CsMoO2F3 (Imma): calculated and measured properties

### Volume
| source | value | notes |
|---|---|---|
| r2SCAN | 18.36 Å³/atom | calculated |
| PBE | 19.8 Å³/atom | calculated |
| HSE06 | 19.19 Å³/atom | calculated |
| r²SCAN+rVV10 | 17.65 Å³/atom | calculated |
| expt. | 17.89 Å³/atom | diffraction |